Calculated properties

At the r²SCAN level, the (1 1 0) surface plane of Y₂CuO₄ [Cmce, no. 64] (9.8 Å thick film) shows an electron affinity of 4.35 eV.
According to r²SCAN, the (1 0 1) surface plane of Ti₅Mn₄Fe [P4/mmm, no. 123] (11.5 Å thick film) (remark: doubtful) has a mean distance to the nearest neighbour of 2.580 Å, a distance between the film's outermost nuclei of 11.76 Å and a shortest distance between two atoms of 2.482 Å.
At the MS0 level, disilicon carbide [I4̄m2, no. 119] shows a density of states within about 0.2 eV of the Fermi level of 0.074 states/eV per atom.
At the GGA-PBEsol level, Bi substituting for Sn (site 1 of 3) in Sn3Sb4 [C2/m] (1 in 18) shows a density of states within about 0.4 eV of the Fermi level of 0.432 states/eV per atom.
According to r²SCAN+rVV10, AuAsTe [Pca21] has a volume of 25.7 Å³/atom.
At the vdW-DF-cx level, KOsOBr4 [C2/m] shows a calculated band gap of 0.00 eV.
At the r²SCAN+SOC level, the (1 0 0) surface plane of HfZrTi₂As₂ [I4mm, no. 107] (7.5 Å thick film) (remark: doubtful: it includes the strain energy of another functional's geometry) shows a surface energy of 1.99 J/m2.
At the HSEsol level, the (0 0 1) surface plane of Cr₄SnS₈ [F4̄3m, no. 216] (10.0 Å thick film) shows a calculated band gap of 0.71 eV.
At the HSE level, the (1 0 0) surface plane of Zr₂Mo₃Ge₄ [P2₁/c, no. 14] (12.8 Å thick film) (remark: doubtful: it includes the strain energy of another functional's geometry) shows a surface energy of 1.70 J/m2.
According to HSE, the Li_Al defect in 2H-aluminium nitride (1 in every 36 substituted) has a calculated widest gap near the Fermi level of 4.056 eV, a calculated gap between filled and empty levels of 0.000 eV, a net spin moment of the cell of 2 μB and a largest spin moment on one atom of 0.453 μB. In experiments on undoped AlN (wurtzite, P63mc), the band gap is 6.2 eV (298 K).
At the LDA level, a neutral Ta-on-Ge antisite (site 1 of 2) in ScGe2TaO8 [I-4] (24-atom cell, from the pure elements) (remark: doubtful: it includes the strain energy of another functional's geometry) shows a defect formation energy of -2.22 eV.
According to r²SCAN+SOC, the (101) surface of Ta4Rh5In [P4/mmm] (8.5 Å film) (remark: doubtful: it includes the strain energy of another functional's geometry) has a surface energy of 2.57 J/m2.
According to WC, the (1 1 0) surface plane of PtNi₂CuAl₂ [P4mm, no. 99] (8.2 Å thick film) (remark: doubtful: it includes the strain energy of another functional's geometry) has a surface energy of 1.87 J/m2.
According to r²SCAN+D3(BJ), K₂Mo₃As₃ [P6̄m2, no. 187] has a density of states within about 0.4 eV of the Fermi level of 0.492 states/eV per atom.
At the r²SCAN level, the P_N defect (4-fold site) in Nb₄N₅ [I4/m, no. 87] (20% P-doped) shows a density of states within about 0.4 eV of the Fermi level of 0.431 states/eV per atom.
At the HSE12s level, Ni₂ZnAl₂ [P4/mbm, no. 127] shows an elastic constant C33 of 212.7 GPa, an elastic constant C44 of 97.91 GPa and a Poisson's ratio (Hill average) of 0.255.
At the GGA-PBEsol level, W substituting for Nb in ZrNbRuC [P-6m2] (1 in 8) shows a density of states within about 0.4 eV of the Fermi level of 0.610 states/eV per atom.
At the r²SCAN level, a neutral As-on-Pd antisite (site 1 of 3) in Ba2Pd4ZnAs3 [P-4m2] (30-atom cell) shows a density of states within about 0.4 eV of the Fermi level of 0.434 states/eV per atom.
According to r²SCAN, CsCl-type PdMg [Pm3̄m, no. 221] has a volume of 15.7 Å³/atom. In the lab, it shows a volume of 15.78 Å³/atom (diffraction).
According to HSE, a (112̄0) surface slab of Cs₄KH₅ (approximately 9 Å thick, indexed in the ordered unit cell, with Li on the outermost Cs sites) has a calculated smallest direct gap of 3.864 eV.
At the r²SCAN level, the neutral Alᵢ defect in Sc₂GaAlN₄ [Pm, no. 6] (supercell of 32 atoms) shows a largest shift of a host atom of 0.791 Å.
According to SOGGA, the Ga_Si defect in IrNiSi [F4̄3m, no. 216] (1 in every 8 substituted) has a density of states within about 0.4 eV of the Fermi level of 0.471 states/eV per atom.
According to TM, the (010) surface of Pd4Te [Fdd2] (6.6 Å film) has a work function of 4.51 eV.
At the BLYP level, the neutral V_Al defect in BaAl₂Se₂Te₂ [Cccm, no. 66] (supercell of 28 atoms) shows a net spin moment of the cell of 0.999 μB and a largest spin moment on one atom of 0.366 μB.